MgO: MgO with 1 B and 1 N added, and 2 Mg and 1 O removed, in charge state −2, structure 0935db | PBEsol | energy from the start -0.91 eV
(10-11) Ba2CaPd2 surface [#148] | DFT-r2SCAN | surface energy 0.4 J/m2
SrAl2Si2 [#164] | DFT-r2SCAN | volume 23 Å³/atom
CaHgO2 [R-3m], (01-12) surface | r2SCAN+rVV10 | semilocal ionisation energy 5.57 eV | semilocal electron affinity 2.76 eV
ThSiO4 [I41/amd], (100) surface | band alignment in G0W0 (on r2SCAN's bands) | ionisation energy by G0W0 8.98 eV | electron affinity by G0W0 at the most stable face 0.23 eV
(101) KPtH surface [#139] | r2SCAN+rVV10 | work function 1.2 eV
Si: the Si(001) surface with 2 Br and 2 Si added, structure 16c039 | DFT-r2SCAN | energy from the start -2.73 eV
(111) C15 Laves phase BaPt2 surface | DFT-PBE | work function 2.4 eV
MgCu2-type ZrFe2 | DFT-r2SCAN | largest atomic moment 2.51 μB | magnetisation 0.93 T | size of the spin polarisation at Fermi level 11 % | lead of parallel spins over the best other order 101 meV per magnetic atom; vs experimental value: ordered moment = 1.56 μB (MgCu2 type, for Fe), saturation moment per atom = 1.04 μB (cubic Laves, polycrystal, 4.2 K, saturation magnetization)
La2Ru2Al [#15] | DFT-r2SCAN | energy of formation -0.4 eV/atom
La2MgCu2 [P4/mbm] | DFT-r2SCAN | density 5.78 g/cm³ | energy above competing phases -7 meV/atom | cohesive energy 3.65 eV/atom | states at Fermi level 0.92 per eV per atom
GaAlWO6 [#149] | r2SCAN+rVV10 | net moment 0.0 μB/atom
ATO-type SiO2 with 12 CF2 bridges | r2SCAN-D4 | stiffness under even strain 44.1 GPa | binding of H2O 24.1 kJ/mol
Si2O3Cl2 [#150] | BEEF-vdW | volume 24 Å³/atom; vs experimental value: Si2O3Cl2 (R-3): volume = 20.34 Å³/atom (291 K, diffraction)
NaZn3AlS5 [#36] | DFT-HSE06 | theoretical band gap 3.2 eV
(001) NiPdO4 surface [#10], no spin | r2SCAN+rVV10 | surface energy 0.2 J/m2